Calculated properties

tetragonal Mo5Ir4Ni [P4/mmm]
functional: r2SCAN
a-axis lattice constant: 2.737 Å
c lattice constant: 19.24 Å
volumetric mass density: 15.06 g/cc
average nearest-neighbor distance: 2.710 Å
minimum interatomic distance: 2.648 Å

tetragonal Ti3PdNi2 (101) [P4/mmm], 10.8 Å film
functional: r2SCAN+rVV10
E_vac − EF: 4.26 eV

tetragonal Fe3Ni4Ga (100) [I4/mmm], 3.5 Å film
functional: PBEsol
D(E) averaged from about 0.2 eV below to about 0.2 eV above EF: 0.891 states/eV per atom
electron spin polarization in an energy window around EF: -53.24 %
largest local magnetic moment (spin contribution): 2.980 Bohr magnetons

BaAgSbSe3 [P21/m], (010) surface, 8.5 Å film
functional: HISS+SOC
theoretical smallest direct gap: 1.935 eV

cubic Ta3Ni [Pm-3n], Au on the Ni site, 1 in 8
functional: r2SCAN
a-axis lattice constant: 5.084 Å
mean dopant-site bond length (CN = 12): 2.900 Å
volumetric strain based on volume per atom: 1.163 %

Ta2NbMoSe8 [Imm2], neutral Ta vacancy, 24-atom cell, from the pure elements
functional: r2SCAN
remark: doubtful: it includes the strain energy of another functional's geometry
defect formation energy: 4.09 eV

orthorhombic Cs2Te3 [Immm], Sb on the Te site (4-fold site), 1 in 21
functional: r2SCANh
remark: doubtful: the cells may differ in a second way, such as a distortion that only some of them made, so their differences needn't come from the stated change
theoretical widest gap in the density of states around EF: 1.003 eV
theoretical HOMO-LUMO energy gap ΔEHL: 1.003 eV

CdSiO3 [R-3]
functional: HSE06
theoretical energy gap: 4.15 eV
measured: CdSiO3 (P21/c): band gap 5.1 eV (powder, 10 K, synchrotron UV-VUV luminescence excitation edge)

monoclinic Ti4V2PdAu [Pm]
functional: r2SCAN
volumetric mass density: 8.062 g/cc
average nearest-neighbor distance: 2.536 Å
average bond length from Au to its 12 closest atoms: 2.785 Å
average bond length from Pd to its 12 closest atoms: 2.774 Å

orthorhombic MgCu2SiSe4 [Pmn2_1], Au on the Si site, 1 in 4
functional: r2SCAN
theoretical widest gap in the density of states around EF: 1.246 eV
theoretical HOMO-LUMO energy gap ΔEHL: 0.000 eV

tetragonal In2PSb [I-42d]
functional: LDA
E_f: -0.14 eV atom⁻¹

tetragonal Zr4ZnGa [P4/mcc], neutral vacancy on the Zr sublattice, 24-atom cell
functional: r2SCAN+D3(BJ)-ATM
D(E) averaged from about 0.4 eV below to about 0.4 eV above EF: 1.024 states/eV per atom

monoclinic Pd2Au3Sn2 (010) [C2/m], 5.2 Å film
functional: PET-OMat-S (machine-learned potential)
surface energy: 0.85 J/m^2

tetragonal Y2Ir4CuP3 [P-4m2], neutral vacancy on the Y sublattice, 40-atom cell
functional: r2SCAN
D(E) averaged from about 0.4 eV below to about 0.4 eV above EF: 0.303 states/eV per atom

orthorhombic K2TaNbO6 [Imm2]
functional: PET-OMAD-S+D3(BJ) (machine-learned potential)
remark: doubtful
volume per atom: 12.5 Å³ per atom

Heusler TiCo2Al [Fm-3m], Nb on the Al site, 1 in 8
functional: PET-OMat-S (machine-learned potential)
substitutional energy: 2.08 eV